Simulation summary

Within DFT-r2SCAN, PtNa2C6N6 (P-31m) (remark: doubtful) is found to have a mh* (harmonic average over directions) of 3.115 mₑ. PuSe (Pm-3m) was studied in SevenNet-l3i5 (machine-learned potential) (remark: without LO-TO splitting), where its top zone-centre optical mode equals 102 cm-1. Within PET-OMAD-S (machine-learned potential), Sr2GeO2Te2 (C2/m) (at 1.5 GPa) is found to have a mean atomic volume of 21.8 Å^3/atom. Within DFT-r2SCAN, Zn2BaSi (Cmcm) is found to have a mass density of 5.367 g/cm³, a ⟨dNN⟩ of 2.753 Å, a unit cell dimension a of 4.186 Å, a lattice parameter b of 12.46 Å, a c lattice constant of 7.028 Å and a shortest interatomic distance involving Zn of 2.537 Å. In the lab, C30H12O4 (P-1) shows an optical gap of 2.2 eV (film, UV-vis absorption onset). Within AK13, C30H12O4 (P-1) (P = 4 GPa) is found to have a computed VBM–CBM gap of 1.35 eV. HgLi2SiS2Se2 (Fmm2) was studied in revM11, where its computed VBM–CBM gap equals 6.70 eV. Within DFT-PBEsol, PbSbSe2I (C2/m) (P = 1.5 GPa) is found to have a mean atomic volume of 30.2 Å^3/atom. Within DFT-r2SCAN, PtAg3 (Pm-3m) is found to have a mean atomic volume of 16.7 Å^3/atom. Within DFT-PBEsol, Al4MnCo2 (I4mm) (remark: not the ground state; doubtful) is found to have a lowest zone-center optical phonon frequency (negative if imaginary) of 90.99 cm-1. TiCa2O3F2 (P4/nmm) was studied in PBEsol0, where its computed direct gap Eg,dir equals 5.507 eV. Rh3CaGe2 (P6/mmm) (-3% [0001] uniaxial strain) was studied in DFT-r2SCAN (remark: doubtful), where its strain energy Es equals 12.03 meV per atom. La6InSn2 (P-62m) was studied in LDA (VWN), where its computed VBM–CBM gap equals 0.00 eV. Pt2Co3Fe3 (Fmmm) (biaxial ε∥ = -0.75%, (010) plane) was studied in PBEsol+DMFT, where its max. long-lived d moment (PM state) equals 2.236 μ_B and its largest instantaneous d-shell magnetic moment equals 2.614 μ_B. Within PBEsol+DMFT, Ni13Pd3 (P-6m2) (P = 10 GPa) is found to have a max. long-lived d moment (PM state) of 0.374 μ_B, a largest instantaneous d-shell magnetic moment of 1.043 μ_B and a quasiparticle mass enhancement factor m*/mb of 2.323. PbHf3 (Cmcm) (with the lattice vectors of Hf3Sn) was studied in DFT-PBEsol, where its electronic density of states near the Fermi level (within about 0.2 eV) equals 0.747 states/eV per atom. Within DFT-PBEsol, AlLiNiSc (F-43m) is found to have a lowest zone-center optical phonon frequency (negative if imaginary) of 166.4 cm-1. Within MACE-MPA-0 (machine-learned potential), PdPt5B2 (Immm) is found to have a mean atomic volume of 13.8 Å^3/atom. As measured, WCoCa2O6 (P21/c) has a volume of 11.67 Å³/atom (diffraction). Within DFT-r2SCAN, WCoCa2O6 (P21/c) (FM ordering) is found to have a mean atomic volume of 11.6 Å^3/atom. Within DFT-PBEsol, Ta2La3Y3O14 (C2) is found to have a mean atomic volume of 14.0 Å^3/atom. Within DFT-PBEsol, FeLaBaAsO6 (Cm) is found to have a mean atomic volume of 12.2 Å^3/atom. Within PBEsol+DMFT, NiCo2Ru (Cm) (P = 16 GPa) is found to have a computed VBM–CBM gap of 0.00 eV. Hf2TiSiO8 (Cmm2) (-3% biaxial strain in the (001) plane, other dimensions held) was studied in DFT-PBEsol, where its lowest zone-center optical phonon frequency (negative if imaginary) equals -91.52 cm-1, its average ε∞ equals 5.239 and its zero-frequency electronic refractive index (directional average) equals 2.289. ZnCdMg2S4 (P3m1) (P3m1 ordered phase, 30% dissimilar pairs) was studied in DFT-PBEsol, where its computed VBM–CBM gap equals 1.83 eV. Sn3Gd (P4/mmm) was studied in DFT (LDA), where its electronic density of states near the Fermi level (within about 0.4 eV) equals 0.467 states/eV per atom and its largest single-site spin moment (m_max) equals 7.282 μ_B.